First-principles data

In2Ge4O11 [P-1]; PBE0@PBE; computed band gap 3.60 eV
Re2Hf [P6_3/mmc, hexagonal]; WC; computed band gap 0.00 eV [experimental value: band gap 0 eV (a metal, no gap)]
PbSiCl6 [P312, trigonal], applied [11-20]–[0001] shear of +2.25%; HSE06@PBE; computed band gap 4.50 eV
Bi4NO4I [C2/m]; HSE06@PBE; computed band gap 1.05 eV
4H-SiC [P63mc], +1% biaxial strain in the (11-20) plane; PBE0@PBE; computed band gap 3.71 eV [experimental value: unstrained SiC (4H, P63mc): band gap 3.23 eV (approximate)]
ZrSiGeO6 [P2, monoclinic]; DFT (LDA); computed band gap 4.47 eV
Al3NO3 [R-3m], +2% uniaxial strain along [0001]; HSE06@PBE; computed band gap 5.69 eV
Ge2SSe3 [C2], +2% biaxial strain in the (100) plane, other dimensions held; DFT-PBEsol; computed band gap 1.77 eV
AlGaN2 [Pm, monoclinic]; PW91; computed band gap 1.86 eV
AlLiTe2 [R-3m, rhombohedral]; GW (G₀W₀@PBE); computed band gap 0.76 eV
tetragonal AuCsI3, under biaxial strain of -2.4% in the (100) plane; DFT-PBE; computed band gap 0.64 eV [experimental value: unstrained AuCsI3 (I4/mmm): band gap 1.31 eV]
coesite (SiO2) [C2/c, monoclinic]; GLLB-SC; computed band gap 9.49 eV [experimental value: SiO2 (quartz, P3121): band gap 9.0 eV (approximate)]
ZrZnK2O4 [F-43m, cubic], at 3 GPa; DFT-PBE; computed band gap 1.78 eV
GaInN2 [P3m1, trigonal], -0.5% [0001] uniaxial strain; HSE06@PBE; computed band gap 1.31 eV [experimental value: In0.5Ga0.5N (alloy, wurtzite, P63mc): band gap 1.75 eV (film, 295 K, optical absorption)]
Pd5ZnBr2, 2D sheet; DFT-r2SCAN; computed band gap 0.00 eV
NbNa2NO6 [R32, rhombohedral], at 10 GPa; HSE06@PBE; computed band gap 2.95 eV
Co6HfGe6 [P6/mmm, hexagonal], +2% [11-20] uniaxial strain; DFT-PBE; computed band gap 0.00 eV
WTiZnO6 [Cm, monoclinic], +1% [100] uniaxial strain; DFT-PBE; computed band gap 2.70 eV
PtSnS4 [P-3m1, trigonal]; rev-vdW-DF2; computed band gap 0.49 eV
GaS, sheet, +1.2% biaxial strain in its plane; PBE0; computed band gap 3.56 eV
TiGeCSi [P3m1, trigonal]; DFT-PBEsol; computed band gap 0.00 eV
RbOH [P2_1/m, monoclinic]; GW (G₀W₀@PBEsol); computed band gap 5.73 eV
Mg2AsBr [R3m, rhombohedral]; PBEsol+SOC; computed band gap 0.00 eV
B1 NaBr; GW (G₀W₀@PBE); computed band gap 6.78 eV [experimental value: band gap 7.1 eV]